Calculated properties

AuCu3-type YSn3 (space group Pm-3m) by PBEsol (remark: without LO-TO splitting) => highest-frequency Γ mode without LO–TO splitting 152 cm⁻¹
Be5Pd (space group F-43m) by PBEsol (remark: without LO-TO splitting) => highest-frequency Γ mode without LO–TO splitting 870 cm⁻¹
NaTiS2 (space group R-3m) by LDA (remark: without LO-TO splitting) => highest-frequency Γ mode without LO–TO splitting 402 cm⁻¹
ScGa2AlN4 (space group Cmmm) by LDA (remark: without LO-TO splitting) => highest-frequency Γ mode without LO–TO splitting 701 cm⁻¹
NbSiC2 (space group P6_3mc) by PBEsol (remark: without LO-TO splitting) => highest-frequency Γ mode without LO–TO splitting 707 cm⁻¹
Ta2WCN2 (space group P3m1) by PBEsol (remark: without LO-TO splitting) => highest-frequency Γ mode without LO–TO splitting 721 cm⁻¹
CsCl-type CsI (space group Pm-3m) by PBEsol (remark: without LO-TO splitting) => highest-frequency Γ mode without LO–TO splitting 58 cm⁻¹ [measured: highest zone-centre phonon = 63.7 cm⁻¹ (give or take 1.7)]
Cu3TaTe4 (space group P-43m) by PBEsol (remark: without LO-TO splitting) => highest-frequency Γ mode without LO–TO splitting 225 cm⁻¹
GaBP2 (space group R3m) by PBEsol (remark: without LO-TO splitting) => highest-frequency Γ mode without LO–TO splitting 722 cm⁻¹
cubic diamond (C), under 4 GPa by PET-OMAD-S (machine-learned potential) (remark: without LO-TO splitting) => highest-frequency Γ mode without LO–TO splitting 1285 cm⁻¹ [measured: C (diamond, Fd-3m) at ambient pressure: highest zone-centre phonon = 1332 cm⁻¹ (single crystal, Raman)]
O3-NaCoO2 by PET-OMAD-S (machine-learned potential) (remark: without LO-TO splitting) => highest-frequency Γ mode without LO–TO splitting 579 cm⁻¹ [measured: highest zone-centre phonon = 586 cm⁻¹ (powder, Raman scattering)]
rutile GeO2 (space group P42/mnm), at 4 GPa by PET-OMAD-S (machine-learned potential) (remark: without LO-TO splitting) => highest-frequency Γ mode without LO–TO splitting 830 cm⁻¹ [measured: GeO2 (rutile-type, P42/mnm) at ambient pressure: highest zone-centre phonon = 873 cm⁻¹ (300 K, micro-Raman spectroscopy)]
white tin (Sn), +4.5% (001) biaxial strain by PBE (remark: without LO-TO splitting) => highest-frequency Γ mode without LO–TO splitting 87 cm⁻¹ [measured: Sn (β-Sn, I41/amd): highest zone-centre phonon = 126.6 cm⁻¹ (Γ5 mode, zero-pressure value of fit to pressure data, Raman spectroscopy)]
TaW2Cu (space group F-43m) by PET-OMAD-S (machine-learned potential) (remark: without LO-TO splitting) => highest-frequency Γ mode without LO–TO splitting 190 cm⁻¹
LaPb3 (space group Pm-3m), at 4 GPa by PBEsol (remark: without LO-TO splitting) => highest-frequency Γ mode without LO–TO splitting 134 cm⁻¹
CaSe (space group Fm-3m), same cell size and shape as PbSe by PBE (remark: without LO-TO splitting) => highest-frequency Γ mode without LO–TO splitting 118 cm⁻¹ [measured: unstrained CaSe (Fm-3m): highest zone-centre phonon = 168 cm⁻¹ (single crystal, infrared reflection)]